HSE06@PBE gives GaPO4 (I-4) a theoretical largest energy gap near the Fermi level of 6.749 eV and a theoretical gap between the highest occupied and lowest unoccupied levels of 6.749 eV. Experimentally, GaPO4 (P3121) has a band gap of 7.1 eV.